formula & space group & system & theory & remark & result & expt. \\
\hline
β-Si3N4 & P63/m & (0001) surface, 4.4 Å film & PW91 & - & IP 5.90 eV & - \\
Janus SnSSe & - & 2D sheet, 4-layer & HSE06@PBE & - & calculated minimum direct band gap 1.492 eV & - \\
α-gallium mononitride(10-10) surface & - & d_slab = 8.4 Å & DFT-LDA & - & conduction band minimum below the vacuum level 4.55 eV & electron affinity = 4.06 eV ((10-10) face, scanning tunnelling spectroscopy in vacuum) \\
Cs2Cd2I5Br & I4/mmm, #139 & - & DFT-LDA & - & ΔEf -1.32 eV per atom & - \\
vacancy-ordered double perovskite cesium hexachloroplatinate(IV) & - & - & HSEsol & - & calculated band gap 3.39 eV & optical gap = 2.16 eV (powder) \\
bcc elemental tantalum(110) surface & - & d_slab = 18.6 Å & DFT (PBEsol) & - & WF 4.85 eV & work function = 4.73 eV (bcc, single crystal, (110) face) \\
CuSnO2 & - & 2D sheet & PBE+D3 & - & calculated band gap 0.00 eV & - \\
SnSe2 & - & sheet & rev-vdW-DF2 & - & conduction band minimum below the vacuum level 5.61 eV & - \\
CuPt-type InGaAs2 & - & Cd_In, sublattice concentration 1/7 & DFT (PBE) & - & calculated HOMO-LUMO energy gap ΔEHL 0.000 eV & - \\
CaZn2Sb2 & - & (10-11) surface slab, thickness t ≈ 14 Å & DFT (r2SCAN) & - & IP 4.14 eV & - \\
GeBi2S2Te2 & R3m, #160 & 2D sheet, 2-layer & r²SCAN+rVV10 & - & calculated minimum direct band gap 0.512 eV & - \\
Si6CGe5 & Cm & Al substituting for Si (site 3 of 6), 1 in 18 & DFT (PBE) & - & average DOS within approximately ±0.4 eV of the Fermi level 0.108 states/eV per atom & - \\
In2AlAs2Sb(11-20) surface & P3m1, #156 & d_slab = 8.7 Å & hybrid DFT (HSE06) & - & calculated band gap 1.63 eV & - \\
WMo3Ge4Si4 & P4mm & Bi substituting for Si (next to 3 Ge, 3 Mo, 2 Si and 2 W), 1 in 8 & revTPSS & doubtful: it includes the strain energy of another functional's geometry & substitutional energy 3.44 eV & - \\
InGaNAs & P3m1, #156 & V_As⁰, supercell of 36 atoms & DFT (PBEsol) & - & average DOS within approximately ±0.4 eV of the Fermi level 0.107 states/eV per atom & - \\
Nb2S5 & C2 & (100) surface, 19.5 Å film & optB86b-vdW & doubtful: it includes the strain energy of another functional's geometry & surface energy σ 0.30 J/m^2 & - \\
Hf3SeS5 & - & 2D sheet & DFT (r2SCAN) & - & conduction band minimum below the vacuum level 5.07 eV & - \\
Al6Sb5P & Cm, #8 & - & MACE-MPA-0+D3(BJ) (machine-learned potential) & - & average volume per atom 27.1 Å3/atom & - \\
WIrO4 & I41md, #109 & - & SCAN & doubtful: it includes the strain energy of another functional's geometry & ΔEf -1.45 eV per atom & - \\
K4ZnP2(11-20) surface & R-3m, #166 & d_slab = 8.5 Å & DFT (PBE) & - & surface energy σ 0.31 J/m^2 & - \\
dirhodium trioxide & R-3c, #167 & - & DFT (PBEsol) & - & unit-cell parameter a 5.118 angstrom; c 13.84 angstrom & a = 5.11, c = 13.83 Å (D5_1 type (corundum)) \\
RhNi2Al3(001) surface & C2/m, #12 & d_slab = 18.7 Å & DFT (PBEsol) & - & WF 4.85 eV & - \\
Sc3AlN4 & R-3m, #166 & V_Sc⁰ (site 1 of 2), supercell size: 32 atoms, reference: pure elements & PET-OMat-S (machine-learned potential) & - & energy of formation 8.95 eV & - \\
Sn3GeSe4 & Cm, #8 & - & r²SCAN+rVV10 & doubtful: the gap is so narrow that the bands may be crossed or inverted & calculated minimum direct band gap 0.818 eV & - \\
TiPdSi(110) surface & F-43m, #216 & d_slab = 8.2 Å & WC & - & IP 3.88 eV & - \\
Ca2MgPbGe2 & P-4m2, #115 & - & SevenNet-l3i5 (machine-learned potential) & - & average volume per atom 27.5 Å3/atom & - \\
CdGeCl6 & R3, #146 & 2D sheet, layer count 1 & HSE06@PBE & - & conduction band minimum below the vacuum level 4.84 eV & - \\
platinum disulphide & P-3m1, #164 & 2D sheet, 4-layer & hybrid DFT (HSE06) & - & conduction band minimum below the vacuum level 4.84 eV & - \\
potassium sulfhydrate(100) surface & P21/m, #11 & d_slab = 8.4 Å & PBE+D3 & - & IP 4.38 eV & - \\
CSi3(11-20) surface & P3m1, #156 & d_slab = 8.5 Å & DFT (PBEsol) & - & average DOS within approximately ±0.2 eV of the Fermi level 0.190 states/eV per atom & - \\
dinickel boride & I4/mcm, #140 & N_B, sublattice concentration 1/8 & r²SCAN+rVV10 & - & average DOS within approximately ±0.4 eV of the Fermi level 0.624 states/eV per atom & - \\
NiAl3 & C2/m & (010) surface, 4.2 Å film & DFT (r2SCAN) & doubtful: the average over energy may be far from the value at the Fermi level itself, and can even change the other way & average DOS within approximately ±0.2 eV of the Fermi level 0.446 states/eV per atom & - \\